DFT results

r²SCAN run on AgCuAuI2Br2 (C2) finished: electronic density of states near the Fermi level (within about 0.4 eV) = 0.820 states/eV per atom
PBEsol+DMFT run on VMoS2Se2 (R3m) finished: largest lasting magnetic moment of any d shell in the paramagnetic regime = 0.533 μB, largest instantaneous d-shell magnetic moment = 1.845 μB, quasiparticle mass enhancement = 1.508
r²SCAN run on cadmium mercury zinc sulfide Cd3HgZnS5 (R3m) finished: cell volume per atom = 24 A^3/atom
r²SCAN run on MnFe3 intermetallic (Pmma), +4.5% uniaxial strain along [100] finished: electronic density of states near the Fermi level (within about 0.2 eV) = 0.734 states/eV per atom, spin polarization near EF = -61.62 %, largest on-site spin moment = 3.618 μB, E_strained − E_unstrained = 0.818 meV per atom, uniaxial tensile stress (negative in compression) = 1.942 GPa
HSE06+D3 run on N (R-3c), at 1 GPa (remark: doubtful: the pseudopotential, basis or grid may have caused an error) finished: unit-cell parameter a = 8.993 angstrom, calculated density = 1.292 g/cm^3, relative volume change = -14.40 % [measured: N2 (solid) at ambient pressure: density 1.026 g/cm³ (solid nitrogen, cryogenic)]
GGA-PBEsol run on Sn2GeSi (P-6m2) finished: enthalpy of formation = 0.1 eV per atom
r²SCAN+rVV10 run on FeSbO4 (I41/a), at 6 GPa finished: calculated bandgap = 1.1 eV
HSE06+D3 run on C12H12N2Se2 (P-1), at 3 GPa finished: electron band mass = 1.35 m_0
HSE run on cobalt platinum arsenide CoPtAs (F-43m), on the lattice of CoNiAs finished: electronic density of states near the Fermi level (within about 0.2 eV) = 0.323 states/eV per atom, spin polarization near EF = 19.87 %, largest on-site spin moment = 1.222 μB
SOGGA run on calcium manganese nitride Ca3Mn2N4 (C2/m), spins ferromagnetic finished: electronic density of states near the Fermi level (within about 0.4 eV) = 0.519 states/eV per atom, spin polarization near EF = 0.90 %, largest on-site spin moment = 0.466 μB
HSE run on VPt2Al4 intermetallic (R-3m) (remark: not the ground state) finished: cell volume per atom = 15 A^3/atom
optPBE-vdW run on FeCdSn5 intermetallic (Ama2) finished: enthalpy of formation = 0.1 eV per atom
HSE06+D3(BJ) run on ZrTiSe4 (P2/m), -3% uniaxial strain along [010], other dimensions held finished: calculated bandgap = 0.0 eV
r²SCAN run on sodium strontium beryllium fluoride Na2SrBe2F8 (R-3m) finished: cell volume per atom = 11 A^3/atom
AM05 run on CaScCu2Ge2 (P-3m1) finished: electronic density of states near the Fermi level (within about 0.2 eV) = 0.424 states/eV per atom
r²SCAN run on oxyvanite (V3O5), at 5 GPa finished: electronic density of states near the Fermi level (within about 0.4 eV) = 0.486 states/eV per atom, spin polarization near EF = 99.87 %, largest on-site spin moment = 1.731 μB [measured: V3O5 (P2/c) at ambient pressure: ordered moment 0.67 μB (for V, 1.5 K, neutron powder diffraction)]